barium lutetium oxide Ba3Lu4O9 (R3), (10-10) in-plane biaxial strain of -2.4%; DFT-r2SCAN; computed smallest direct gap: 4.008 eV [measured: unstrained Ba3Lu4O9 (R3): band gap = 5.64 eV (powder, diffuse reflectance)]
KCoSe2 (R3m); DFT-r2SCAN; computed smallest direct gap: 1.222 eV
ordered Mg0.25Hg0.125Zn0.625Te (P3m1); GW (G0W0 from PBEsol); computed smallest direct gap: 1.369 eV
ordered Hg0.5Zn0.5Se (Pmn21); DFT-HSE06; computed smallest direct gap: 0.862 eV
Y2InSbTe6 (Cm); DFT (LDA) (remark: doubtful: the gap is so narrow that the bands may be crossed or inverted); computed smallest direct gap: 0.703 eV
B1 indium(III) nitride, ε_[110] = -1.5%, uniaxial; r2SCAN+SOC; computed smallest direct gap: 1.269 eV [measured: unstrained InN (P63mc): band gap = 0.7 eV (300 K, direct)]
ordered In0.2Ga0.6Al0.2N (Imm2); DFT-HSE06; computed smallest direct gap: 2.418 eV
Al2AsPSe6Te2 (P1), in the Ga2AsPSe6Te2 lattice; r2SCAN50; computed smallest direct gap: 3.404 eV